{"formula": "LiInS2 (11-20)", "sg": "R3m", "case": "7.5-Å-thick slab", "xc": "PBE+D3", "remark": "doubtful: it includes the strain energy of another functional's geometry", "surface energy [J/m^2]": 0.5}
{"formula": "wurtzite AlAs", "sg": "P63mc", "case": "(10-10) surface, 10.5 Å film", "xc": "PBE+D3(BJ)+SOC", "CBM depth below vacuum [eV]": 3.8, "expt.": "AlAs (F-43m): electron affinity = 3.5 eV (300 K)"}
{"formula": "dhcp Al", "sg": "P63/mmc", "case": "(0001) surface, 11.8 Å film", "xc": "SCAN", "electronic density of states near the Fermi level (within about 0.2 eV) [states/eV per atom]": 0.462}
{"formula": "Ge3Si3N8", "sg": "P-6", "case": "C substituting for N (next to 3 Ge), 1 in 16", "xc": "LDA", "net spin magnetic moment per cell [μ_B]": 1, "max. atomic spin moment m_s [μ_B]": 0.672}
{"formula": "Hf2CO", "sg": "R-3m", "case": "neutral O-site vacancy, relative to the pure elements, supercell of 28 atoms", "xc": "SevenNet-0 (machine-learned potential)", "formation enthalpy [eV]": 4.0}
{"formula": "Mn2CoNi", "sg": "P4/mmm", "xc": "PBEsol", "net magnetic moment μ [μB per atom]": 2.2}
{"formula": "ordered NiGe0.5Si0.5 (100)", "sg": "Pmn21", "case": "10.2-Å-thick slab", "xc": "optB88-vdW", "remark": "doubtful: it includes the strain energy of another functional's geometry", "surface energy [J/m^2]": 1.8}
{"formula": "ZnSiN2", "sg": "R3m", "case": "(11-20) surface, 7.6 Å film", "xc": "HSE06@PBE", "theoretical direct band gap [eV]": 2.579}
{"formula": "NbC", "sg": "F-43m", "case": "neutral Nb vacancy, 32-atom cell", "xc": "PBE", "avg. 1NN radial relaxation around the defect (+ outward, − inward) [Å]": 0.186, "maximum change in position of a host atom [Å]": 0.186}
{"formula": "WSSe", "sg": "Pm", "case": "neutral Se-site vacancy (site 4 of 4), calculated in a cell of 24 atoms", "xc": "PBE+D3(BJ)", "theoretical largest energy gap near the Fermi level [eV]": 0.352, "theoretical HOMO-LUMO gap [eV]": 0.352, "expt.": "WSSe (P3m1): optical gap = 1.84 eV (film, 1 layer, photoluminescence band centre)"}
{"formula": "B19 MoIr (110)", "sg": "Pmma", "case": "4.7-Å-thick slab", "xc": "PBE", "electronic density of states near the Fermi level (within about 0.2 eV) [states/eV per atom]": 0.964}
{"formula": "Sn2S3Se", "sg": "Cm", "case": "sheet, 3 layers", "xc": "optB86b-vdW", "remark": "doubtful", "CBM depth below vacuum [eV]": 5.3}